Simulation summary

DFT (PBE) gives TaW (Pm-3m) a C44 of 64.72 GPa, a ν_H of 0.368, a polycrystalline longitudinal elastic wave velocity v_l of 4.393 km s⁻¹, a speed of sound (shear waves, polycrystal) of 2.008 km s⁻¹ and a θ_D^el of 261.8 K.

DFT-LDA gives SnCa2GeF8 (P4mm) (remark: doubtful: it includes the strain energy of another functional's geometry) a ΔH_f of -3.22 eV/atom.

DFT (PBEsol) gives a sheet of Sc2Sb2S3Te3 an EA of 4.28 eV.

AM05 predicts that ZnBaSe2 (P3m1) (at p = 1 GPa) has a volume of 32.2 Å3/atom.

AM05 gives PdPt3GeSi3 (Pm) ((010) in-plane biaxial strain of +1%, no out-of-plane cell relaxation) a calculated band gap of 0.00 eV.

r2SCAN+D3(BJ) predicts that Ga3Sb2As (P3m1) has a N(E) within ~0.2 eV of E_F of 0.020 states/eV per atom.

PET-OMAD-S (machine-learned potential) gives Al2GaInSb4 (Pm) ([001] axis strained uniaxially by -0.5%) an E_strain of 0.157 meV/atom and a uniaxial stress (+ tensile, − compressive) of -0.344 GPa.

DFT-LDA predicts that 2H graphite (C) ((0001) plane strained biaxially by +1%) has a min. optical phonon freq. at Γ (imag. as negative) of 45.44 1/cm.

CHGNet 0.3.0 (machine-learned potential) predicts that TiHfSr2O6 (P4/mmm) ((100) plane strained biaxially by -1%) has an E_strain of 2.587 meV/atom and a mean in-plane stress (negative in compression) of -3.062 GPa.

r2SCAN meta-GGA predicts that Al3NiPt (P3m1) (at p = 12 GPa) has a relative change in volume ΔV/V_0 of -6.502 %.

DFT (PBE) gives Al4B4N5As3 (P3m1) a volume of 11.7 Å3/atom.

rSCAN predicts that hcp Ru (at p = 16 GPa) has a volume of 12.9 Å3/atom. In experiments on Ru (P63/mmc) at ambient pressure, the volume is 13.57 Å³/atom (diffraction).

SevenNet-0 (machine-learned potential) gives Nb5TaC6 (P-6) a volume of 12.3 Å3/atom.

revPBE predicts that a sheet of MoWS4 (uniaxial Δa/a_0 = +3.2%, with a the shortest lattice vector) has a calculated band gap of 1.36 eV.

DFT (PBEsol) gives Pt4GeV (P-6m2) a N(E) within ~0.2 eV of E_F of 0.901 states/eV per atom, a spin polarization near the Fermi level of 33.73 % and a maximum local spin moment of 1.011 Bohr magnetons.

DFT (PBEsol) predicts that VTaS5 (P2/m) (at p = 2 GPa) has a volume of 19.3 Å3/atom.

r2SCAN meta-GGA gives Cd2CaSb2 (P-3m1) (remark: doubtful: it includes the strain energy of another functional's geometry) a ΔH_f of -0.58 eV/atom.

DFT-LDA predicts that a sheet of SnSe2 has a VBM depth below vacuum of 6.11 eV.

DFT (PBEsol) gives FeNiB2 (I41md) a density of 7.282 g/cm3 and a mean nearest-neighbour (NN) spacing of 1.933 Å.

revTPSS predicts that a sheet of Bi4Se3Te3 (remark: doubtful: it includes the strain energy of another functional's geometry) has a ΔH_f of -0.34 eV/atom.

PET-OMat-S (machine-learned potential) predicts that TaZr (P4/mmm) has a ΔH_f of 0.21 eV/atom.

DFT-LDA predicts that ScGe2GaTe5 (P3m1) has a N(E) within ~0.2 eV of E_F of 0.376 states/eV per atom.

HSE06 hybrid DFT gives TiCaO3 (P4mm) a calculated band gap of 3.71 eV. As measured, TiCaO3 (Pnma) has a band gap of 3.49 eV.

rev-vdW-DF2 predicts that Re2S3Se (P3m1) has a ΔH_f of -0.32 eV/atom.